Simulation summary

BaCaO₂ in P6̄m2
functional: PBEsol
B0: 89 GPa

Ba₂ZrTiO₆ in Fm3̄m, under 5 GPa pressure
functional: rigid-ion Morse (force field)
atomic volume: 13.3 A^3/atom

α-quartz GeO₂ in P3₁21
functional: rigid-ion Morse (force field)
atomic volume: 16.6 A^3/atom
lab value: volume = 13.53 Å³/atom (diffraction)

InAlO3 in Cm
functional: PBEsol
d_avg (In site to first-shell neighbours): 2.150 Å

MnFeTe2 in P-3m1, -0.5% biaxial strain in the (0001) plane
functional: PBEsol
magnetic moment: 1.18 μ_B/atom

HfNb₃O₈ in Immm, under 6 GPa pressure
functional: r2SCAN
atomic volume: 11.7 A^3/atom

MnP-type PtSi, +1% [100] uniaxial strain
functional: PBE
D(E) averaged from about 0.2 eV below to about 0.2 eV above EF: 0.245 states/eV per atom
strain-induced change in total energy: 0.811 meV/atom
σ_uniaxial (tensile > 0): 1.726 GPa

TiMo₃Al₂C₂ in P3m1, +2% [0001] uniaxial strain
functional: MACE-MPA-0 (machine-learned potential)
strain-induced change in total energy: 4.251 meV/atom
σ_uniaxial (tensile > 0): 5.157 GPa